Calculations on LaThN2I [P21/m] with GGA-PBEsol yield a V/N of 25 Å^3/atom.
With r²SCAN, we obtain for BaSrAlTaO6 [F-43m] a V/N of 12 Å^3/atom.
With r²SCAN, we obtain for barium orthovanadate [R-3m] a V/N of 16 Å^3/atom. When Ba3V2O8 (R-3m) is measured, the volume is 15.70 Å³/atom (diffraction).
With r2SCAN+D3(BJ), we obtain for KRbTl2O2 [Cm] (-0.8% biaxial strain in the (010) plane) a V/N of 24 Å^3/atom.
Calculations on TiMoCN [P4mm] with SOGGA yield a V/N of 10 Å^3/atom.
With r²SCAN, we obtain for BaCdIn3 [I-4m2] a V/N of 29 Å^3/atom.
Calculations on half-Heusler ZrIrAs with GGA-PBEsol yield a V/N of 19 Å^3/atom.
With MACE-MPA-0 (machine-learned potential), we obtain for ZnIn4P4S [R3m] a V/N of 26 Å^3/atom.
Calculations on NaBeAs [P63/mmc] with PET-MAD-S 1.6 (machine-learned potential) yield a V/N of 19 Å^3/atom. When it is measured, the volume is 18.85 Å³/atom (diffraction).
With r²SCAN, we obtain for YSc3In4 [I4/mmm] a V/N of 23 Å^3/atom.
With SevenNet-l3i5 (machine-learned potential), we obtain for ordered Hf1.5Ti0.5BiP [P3m1] a V/N of 21 Å^3/atom.
Calculations on CaTlO6Br [P312] with MACE-MPA-0 (machine-learned potential) yield a V/N of 14 Å^3/atom.
Calculations on Hf2W [C2/m] with PET-OMat-S (machine-learned potential) yield a V/N of 20 Å^3/atom.
Calculations on CuScS2 [I-42d] with PET-OMAD-S+D3(BJ) (machine-learned potential) yield a V/N of 20 Å^3/atom. Experiment gives CuScS2 (P3m1) a volume of 18.40 Å³/atom (diffraction).
With PET-OMAD-S (machine-learned potential), we obtain for Ag10InSn [C2/m] a V/N of 17 Å^3/atom.
With optB88-vdW, we obtain for Ca2YMg3 [P4/mmm] a V/N of 29 Å^3/atom.